Q: What does PBE+D3 give for NaCl-type LaP (remark: doubtful)?
A: The density of states within about 0.2 eV of the Fermi level is 0.111 states/eV per atom.

Task: estimate the r2SCAN result for MnGa4 in Im-3m (remark: doubtful).
Answer: density of states within about 0.4 eV of the Fermi level 0.234 states/eV per atom

Task: estimate the PBE result for rock-salt CaSe (under 0.5 GPa).
Answer: lattice constant a 5.938 Å, density 3.777 g/cm³, mean distance to the nearest neighbour 2.969 Å and mean distance from the Se site to its 6 nearest neighbours 2.969 Å
When CaSe (Fm-3m) at ambient pressure is measured, a = 5.924 Å and the density is 3.8 g/cm³.

Task: estimate the r2SCAN result for SnHfCd<sub>4</sub>O<sub>8</sub> in No. 10 (under 7.5 GPa).
Answer: longest distance from Cd to its first shell of neighbours 2.486 Å and change in volume -4.350 %

Task: estimate the LDA result for NbTa<sub>2</sub>N<sub>3</sub> in No. 155 ((10-10) in-plane biaxial strain of +0.8%).
Answer: energy relative to the unstrained cell 3.074 meV/atom and mean in-plane stress, positive in tension 6.279 GPa

Q: What does SevenNet-0 (machine-learned potential) give for an ultrathin sheet of WS<sub>2</sub> (-1% in-plane biaxial strain)?
A: The energy relative to the unstrained cell is 3.182 meV/atom and the mean in-plane stress, positive in tension is -1.772 N/m.

Q: What does RPBE give for L21 FeRu<sub>2</sub>Si (remark: doubtful)?
A: The density of states within about 0.2 eV of the Fermi level is 0.612 states/eV per atom.

Q: What does PBE give for WVO4 in Cmmm?
A: The lattice constant a is 6.646 Å, the lattice constant b is 6.854 Å, the lattice constant c is 2.860 Å, the density is 7.615 g/cm³, the mean distance to the nearest neighbour is 1.967 Å and the shortest distance from V to its first shell of neighbours is 1.988 Å.

Q: What does PBE give for Co<sub>3</sub>Ti<sub>3</sub>GeSi<sub>2</sub> in No. 189 ((0001) in-plane biaxial strain of +0.8%)?
A: The volume is 13 Å³/atom.

Q: What does PBEsol give for gamma-Ca<sub>2</sub>SiO<sub>4</sub>?
A: The electron effective mass is 0.54 m_e.

Q: What does MS2 give for ordered Ge<sub>0.5</sub>Si<sub>0.5</sub>O<sub>2</sub> in No. 65 (with the lattice vectors of SnSiO<sub>4</sub>)?
A: The calculated smallest direct gap is 1.557 eV.

Task: estimate the revTPSS result for MoZr<sub>2</sub>HfC<sub>2</sub>N<sub>2</sub> in No. 8.
Answer: density of states within about 0.2 eV of the Fermi level 0.487 states/eV per atom